{"formula": "Mg2Zn3O5", "sg": "Cm", "xc": "MACE-MPA-0 (machine-learned potential)", "remark": "without LO-TO splitting", "highest zone-center phonon [cm⁻¹]": 548}
{"formula": "Al2CuNi", "sg": "P-6m2", "xc": "vdW-DF2", "remark": "doubtful: it includes the strain energy of another functional's geometry", "formation energy [eV per atom]": -0.3}
{"formula": "Cu3SbS4", "sg": "P-43m", "xc": "DFT-LDA", "density of states within about 0.4 eV of the Fermi level [states/eV per atom]": 0.332}
{"formula": "La4C4SO3", "sg": "Cm", "xc": "r2SCAN+D3(BJ)", "remark": "doubtful: it includes the strain energy of another functional's geometry", "energy of mixing from LaCO and LaCS in the C2/m structure [meV/atom]": 97.75}
{"formula": "TiTaSi2", "sg": "Pmn21", "case": "on the lattice of ZrTiSi2", "xc": "rMS-RPBEl", "density of states within about 0.2 eV of the Fermi level [states/eV per atom]": 0.546}
{"formula": "TaKF6", "sg": "Fm-3m", "xc": "DFT-LDA", "volume [Å³ per atom]": 22}
{"formula": "InPt2Mg", "sg": "P4/mmm", "xc": "GGA-PBEsol", "density [g/cm³]": 13.34, "mean distance to the nearest neighbour [Å]": 2.782, "lattice constant a [Å]": 3.353, "lattice constant c [Å]": 5.863, "mean distance from the Mg site to its 10 nearest neighbours [Å]": 2.807}
{"formula": "Ga2In2PAs3", "sg": "P3m1", "case": "at 2 GPa", "xc": "rMS-RPBEl", "volume [Å³ per atom]": 25}
{"formula": "Zn4Au2Pt3Rh3", "sg": "I4/mmm", "xc": "r2SCAN+SOC", "density of states within about 0.4 eV of the Fermi level [states/eV per atom]": 0.653}
{"formula": "Ag2Ba2SeTeF2", "sg": "P4mm", "case": "+1.5% biaxial strain in the (100) plane", "xc": "PET-MAD-S 1.6 (machine-learned potential)", "remark": "without LO-TO splitting", "highest zone-center phonon [cm⁻¹]": 250}
{"formula": "Ga2Sb2S3Te3", "sg": "R-3m", "xc": "HISS+SOC", "calculated band gap [eV]": 0.0}
{"formula": "Pt2Ti2GeSi", "sg": "R3m", "case": "-1% biaxial strain in the (0001) plane", "xc": "GGA-PBEsol", "energy relative to the unstrained cell [meV/atom]": 3.432, "mean in-plane stress, positive in tension [GPa]": -3.275}
{"formula": "Cu3Rh2Ba", "sg": "P6/mmm", "xc": "SevenNet-0 (machine-learned potential)", "volume [Å³ per atom]": 18}
{"formula": "Sn3Ag2Au2Ba2Ge", "sg": "C2", "xc": "HISS+SOC", "remark": "doubtful: the cell and its end members may not have kept one structure", "energy of mixing from BaAuAgGe2 and BaAuAgSn2 in the I-4m2 structure [meV/atom]": -7.575}
{"formula": "LuO", "sg": "P63/mmc", "xc": "r2SCAN meta-GGA", "density of states within about 0.2 eV of the Fermi level [states/eV per atom]": 0.286, "mean Fermi velocity [10⁵ m/s]": 4.425, "Drude plasma energy (mean over directions) [eV]": 5.069, "Drude plasma energy (in the basal plane) [eV]": 3.801, "Drude plasma energy (along c) [eV]": 6.942, "resistivity times mean free path, ρλ (mean over directions) [10⁻¹⁶ Ω m²]": 12.60}
{"formula": "InSb", "sg": "Cmcm", "case": "+3.6% biaxial strain in the (010) plane", "xc": "GGA-PBEsol", "remark": "without LO-TO splitting", "highest zone-center phonon [cm⁻¹]": 152, "measured": "unstrained InSb (zinc blende, F-43m): highest zone-centre phonon = 180 cm⁻¹ (Raman spectroscopy)"}